DFT results

At the PET-MAD-S 1.6 (machine-learned potential) level, SnGe4STe4 (R3m) shows a wavenumber of the lowest-lying optical phonon at the Brillouin zone centre (negative if imaginary) of 33.23 cm^-1.
According to r2SCAN+rVV10, AuH₄CoO₄ (P-1) has a total magnetic moment per atom of 0.22 μB per atom.
At the MACE-MPA-0+D3(BJ) (machine-learned potential) level, Hᵢ× in Zn₃MgO₄ (P3m1) (pure-element reservoirs, 32-atom supercell) shows a defect formation energy of 0.87 eV.
According to rVV10, Al₂PAs (P3m1) has a volume of 22.4 Å^3/atom.
At the DFT (LDA) level, a (0001) slab of rhombohedral Sb (R-3m) (thickness t = 7.4 Å) shows a specific surface energy of 0.37 J/m2.
According to DFT-HSE06, a sheet of BeCl2 (P-3m1) (1 layer) has a VBM depth below vacuum of 8.50 eV.
According to MACE-MPA-0+D3(BJ) (machine-learned potential), tetragonal BiOCl has a volume of 18.6 Å^3/atom. In the lab, it shows a volume of 18.52 Å³/atom (diffraction).
According to DFT-r2SCAN, Sn_As in AlInAs₂ (P-3m1) (x_Sn = 12.5%) has an electronic DOS in a window of about ±0.4 eV centered on the Fermi energy of 0.317 states/eV per atom.
At the optB88-vdW level, Be₂SeS (P-4m2) shows a volume of 15.9 Å^3/atom.
At the DFT-PBE level, a (010) slab of GeSi₂N₄ (P2₁/m) (thickness t = 6.0 Å) (remark: doubtful: it includes the strain energy of another functional's geometry) shows a specific surface energy of 2.31 J/m2.
According to DFT-PBEsol, a (100) slab of TiHfO₄ (I-4m2) (thickness t = 9.7 Å) has a mean NN distance of 1.921 Å, an extent of the slab's atomic coordinates along the surface normal of 8.715 Å and a smallest interatomic separation of 1.751 Å.
At the DFT-PBEsol level, jadeite (NaAlSi2O6) (C2/c) shows a CBM effective mass of 0.43 m_e.
According to DFT (LDA), Sn₂MgBr₆ (P-31m) (remark: doubtful) has an average ε_∞ of 5.787 and a directionally averaged long-wavelength refractive index of 2.405.
At the MACE-MPA-0 (machine-learned potential) level, MnTiSrBaO₆ (Pmmm) shows a G_VRH of 93.38 GPa, an aggregate Young's modulus Y (VRH) of 231.0 GPa, a frequency of the highest optical mode at Γ in the computed cell of 613.1 cm^-1 and a ΔH_mix relative to Sr₂TiMnO₆ (P4/mmm) and Ba₂TiMnO₆ (P4/mmm) of 3.169 meV per atom.
According to r2SCAN+rVV10, the (11-20) surface of WC-type NbN (P-6m2) (10.3 Å film) has a work function of 4.26 eV. Experimentally, NbN (phase not stated) has a work function of 3.92 eV.
At the DFT (LDA) level, the (100) surface of Ba2Sb (I4/mmm) (10.6 Å film) shows an electronic DOS in a window of about ±0.2 eV centered on the Fermi energy of 0.447 states/eV per atom.
According to DFT-PBE, As_Ge (site 2 of 5) in SnGe₇ (Amm2) (x_As = 7.14%) has an electronic DOS in a window of about ±0.4 eV centered on the Fermi energy of 0.161 states/eV per atom.
At the DFT-PBE level, a (110) slab of B1 ScP (thickness t = 11.3 Å) shows a mean NN distance of 2.602 Å, an extent of the slab's atomic coordinates along the surface normal of 9.599 Å and a smallest interatomic separation of 2.525 Å.
According to DFT-PBEsol, a (100) slab of MnLiPO₄ (I-4) (thickness t = 7.2 Å) has an electron affinity of 3.99 eV.
At the HSE06@PBE level, NbTaLu₂O₈ (P2) shows a theoretical largest gap near E_F of 5.638 eV and a theoretical energy gap between occupied and unoccupied states of 5.638 eV.
At the DFT-PBE level, Se_S× (site 1 of 3) in a sheet of Sn₂S₃Se (simulation box of 36 atoms) shows a VBM depth below vacuum of 6.19 eV.
At the DFT-PBEsol level, the (010) surface of GeSc2SeTe3 (Imm2) (8.7 Å film) shows an electron affinity of 4.24 eV.
At the DFT-PBEsol level, N_P in In₂Pd₃PCl (R3m) (1 of 4 replaced) shows an electronic DOS in a window of about ±0.4 eV centered on the Fermi energy of 0.404 states/eV per atom.
According to DFT-r2SCAN, a neutral Cr vacancy (site 1 of 2) in HfCr2 (P63/mmc) (36-atom cell) has an avg. 1NN radial relaxation around the defect (+ outward, − inward) of -0.022 Å and a maximum change in position of a host atom of 0.074 Å.